First-principles data

Calculations on A15 Ti3Ir (Pm-3n) with B3LYP yield a length of lattice vector a of 5.035 angstrom. Measurements on Ti3Ir (Pm-3n) find a = 5.01 Å (A15).

Calculations on natrotantite (Na2Ta4O11) with hybrid DFT (HSE06) yield a length of lattice vector a of 6.204 angstrom and a lattice parameter c of 36.658 angstrom. Experimentally, it has a = 6.208, c = 36.659 Å (hexagonal).

Calculations on rock-salt SmS (Fm-3m) (4f states included as valence states) with RPBE yield a length of lattice vector a of 5.904 angstrom. When it is measured, a = 5.7 Å (diffraction).

With OFR2, we obtain for zinc-blende CdTe a length of lattice vector a of 6.494 angstrom. In experiments on it, a = 6.482 Å (zinc blende).

With MS2, we obtain for C15 ZrV2 (Fd-3m) a length of lattice vector a of 7.336 angstrom. When it is measured, a = 7.439 Å (C15).

With PBE0, we obtain for cryolite-type K3YF6 (P21/c) a length of lattice vector a of 6.347 angstrom, a lattice constant b of 6.589 angstrom, a lattice parameter c of 10.999 angstrom and a beta of 124.34 deg. When it is measured, a = 6.338, b = 6.543 Å (single crystal, single-crystal X-ray diffraction, on the paper's own axes).

Calculations on monoclinic Li(H2SeO3)(HSeO3) (Pc) with rev-vdW-DF2 yield a length of lattice vector a of 5.461 angstrom, a lattice constant b of 7.893 angstrom, a lattice parameter c of 7.096 angstrom and a beta of 122.30 deg.

With hybrid DFT (HSE06), we obtain for CaAl4O7 (C2/c) a length of lattice vector a of 12.869 angstrom, a lattice constant b of 8.881 angstrom, a lattice parameter c of 5.447 angstrom and a beta of 106.49 deg. Experiment gives it a = 12.886, b = 8.883, c = 5.442 Å (295 K, powder X-ray diffraction, on the paper's own axes).

Calculations on cotunnite-type SrH2 (Pnma) with BLYP yield a length of lattice vector a of 6.460 angstrom, a lattice constant b of 3.888 angstrom and a lattice parameter c of 7.390 angstrom. As measured, it has a = 6.382, b = 3.874, c = 7.322 Å (powder X-ray diffraction, on the paper's own axes).

Calculations on RbTiO(PO4) (Pna21) with r2SCAN0 yield a length of lattice vector a of 12.898 angstrom, a lattice constant b of 6.483 angstrom and a lattice parameter c of 10.479 angstrom. Experiment gives it a = 12.995, b = 6.518, c = 10.582 Å (diffraction, on the paper's own axes).

Calculations on beta-BeI2 with optB86b-vdW yield a length of lattice vector a of 12.054 angstrom and a lattice parameter c of 21.516 angstrom. Measurements on it find a = 12.19, c = 21.325 Å (diffraction).

With DFT (PBEsol), we obtain for cubic NiO a length of lattice vector a of 4.123 angstrom. In experiments on it, a = 4.168 Å (298 K).

With DFT (PBE), we obtain for tetragonal CsO2 (I4/mmm) a length of lattice vector a of 4.466 angstrom and a lattice parameter c of 7.376 angstrom. Experiment gives it a = 6.29 Å (CaC2 type, larger face-centred tetragonal cell).

Calculations on AlB2-type CrB2 with PBE+D3 yield a length of lattice vector a of 2.932 angstrom and a lattice parameter c of 3.010 angstrom. As measured, it has a = 2.969, c = 3.066 Å (θ, AlB2 type).

With MS2, we obtain for tetragonal copper antimonide Cu2Sb (P4/nmm) a length of lattice vector a of 3.955 angstrom and a lattice parameter c of 6.050 angstrom. In experiments on Cu2Sb (P4/nmm), a = 4, c = 6.092 Å (tetragonal).

With BLYP, we obtain for alpha-Bi2O3 (P21/c) a length of lattice vector a of 6.032 angstrom, a lattice constant b of 8.724 angstrom, a lattice parameter c of 7.713 angstrom and a beta of 113.11 deg. Experimentally, Bi2O3 (P21/c) has a = 5.849, b = 8.166, c = 7.51 Å (monoclinic alpha, P21/c setting, on the paper's own axes).